DFT results

Q: What does CHGNet 0.3.0 (machine-learned potential) give for Zr4Ir2Co (space group R-3m, no. 166) (at 4 GPa)?
A: The volume is 19 Å³ per atom.

Q: What does TM give for FeIn (space group P6/mmm, no. 191) (spins parallel)?
A: The density of states within about 0.2 eV of the Fermi level is 0.501 states/eV per atom, the spin polarisation near the Fermi level is -29.08 % and the largest spin moment on one atom is 2.138 μB.

Task: estimate the MACE-MPA-0 (machine-learned potential) result for Cd2Mg5S7 (space group R3m).
Answer: shear modulus (Hill average) 17.81 GPa, Young's modulus (Hill average) 48.22 GPa, elastic constant C11 85.64 GPa, elastic constant C12 43.42 GPa, elastic constant C13 36.54 GPa and elastic constant C33 89.87 GPa

Task: estimate the HSEsol result for NbCoCu4 (space group F-43m, no. 216) (remark: doubtful: the average over energy may be far from the value at the Fermi level itself, and can even change the other way).
Answer: density of states within about 0.2 eV of the Fermi level 0.164 states/eV per atom

Q: What does DFT (r2SCAN) give for ordered Sr0.75Ca0.25Ag2 (space group C2, no. 5)?
A: The lattice constant a is 8.982 Å, the lattice constant b is 8.212 Å, the lattice constant c is 9.002 Å, the density is 6.469 g/cm³, the mean distance to the nearest neighbour is 2.943 Å and the β of the conventional cell is 115.7 °.

Q: What does PET-OMat-S (machine-learned potential) give for ordered Mo0.5W0.5Ir2Cd (space group P4/mmm, no. 123)?
A: The lowest optical phonon at the zone centre (negative if imaginary) is 97.61 cm⁻¹.

Task: estimate the DFT (PBEsol) result for ScCuPb (space group P-62m, no. 189) (-0.8% biaxial strain in the (10-10) plane).
Answer: volume 19 Å³ per atom

Q: What does DFT (r2SCAN) give for Co3PtNi4 (space group P4/mmm)?
A: The formation energy is 0.0 eV per atom.

Q: What does DFT-LDA give for GeTeF6 (space group R-3, no. 148) (at 10 GPa)?
A: The hole mass (harmonic mean over directions) is 0.534 m_e.

Q: What does TM give for TaRh3Co3Al (space group Amm2, no. 38)?
A: The density of states within about 0.2 eV of the Fermi level is 0.857 states/eV per atom.

Q: What does PBEsol+DMFT give for InGa2TiP4 (space group P-42m)?
A: The largest lasting moment of a d shell in the paramagnet is 0.774 μB, the largest instantaneous moment of a d shell is 1.636 μB and the mass enhancement of the quasiparticles is 1.915.

Task: estimate the PET-OMAD-S (machine-learned potential) result for HgSnBi2 (space group Fm-3m) (remark: without LO-TO splitting).
Answer: highest zone-center phonon frequency 85 cm⁻¹

Task: estimate the N12 result for Cu4Ag2Al9 (space group C2/m, no. 12).
Answer: density of states within about 0.4 eV of the Fermi level 0.330 states/eV per atom

Q: What does TM give for Pb2Cd3S4Se (space group R3m) (remark: doubtful: it includes the strain energy of another functional's geometry)?
A: The formation energy is -0.5 eV per atom.

Q: What does optB88-vdW+U give for Mn2GeBr6 (space group C2/m, no. 12)?
A: The largest spin moment on one atom is 4.605 μB.

Q: What does hybrid DFT (HSE06) give for ordered MgS0.25Se0.75 (space group Amm2, no. 38) (+3.6% biaxial strain in the (001) plane)?
A: The calculated band gap is 3.4 eV.

Q: What does CHGNet 0.3.0 (machine-learned potential) give for Li2HgGeS2Se2 (space group Fmm2, no. 42) (+2% biaxial strain in the (001) plane)?
A: The energy relative to the unstrained cell is 1.081 meV/atom and the mean in-plane stress, positive in tension is 0.341 GPa.

Q: What does r2SCAN+D3(BJ) give for C6H16O14 (space group P-1, no. 2) (at 2 GPa)?
A: The volume is 7 Å³ per atom.
Experimentally, C6H16O14 (P-1) at ambient pressure has a volume of 7.50 Å³/atom (295 K, diffraction).

Q: What does hybrid DFT (HSE06) give for Li3AgCl4 (space group R3m)?
A: The formation energy is -1.6 eV per atom.

Q: What does HSE06+D3(BJ) give for TaS2 (space group Fmm2, no. 42) (started as Fmm2)?
A: The density of states within about 0.4 eV of the Fermi level is 0.517 states/eV per atom.

Task: estimate the DFT (r2SCAN) result for V3Co (space group P6_3/mmc, no. 194).
Answer: volume 13 Å³ per atom

Task: estimate the AFQMC result for CFN (space group Imm2, no. 44).
Answer: cohesive energy 4.473 eV/atom

Task: estimate the r2SCAN+rVV10 result for B3N2As (space group R32, no. 155).
Answer: formation energy -0.6 eV per atom

Task: estimate the v2-sregTM result for Sr4Zr4O11 (space group Amm2, no. 38) (remark: doubtful: the gap is so narrow that the bands may be inverted).
Answer: mean electron effective mass 0.64 electron masses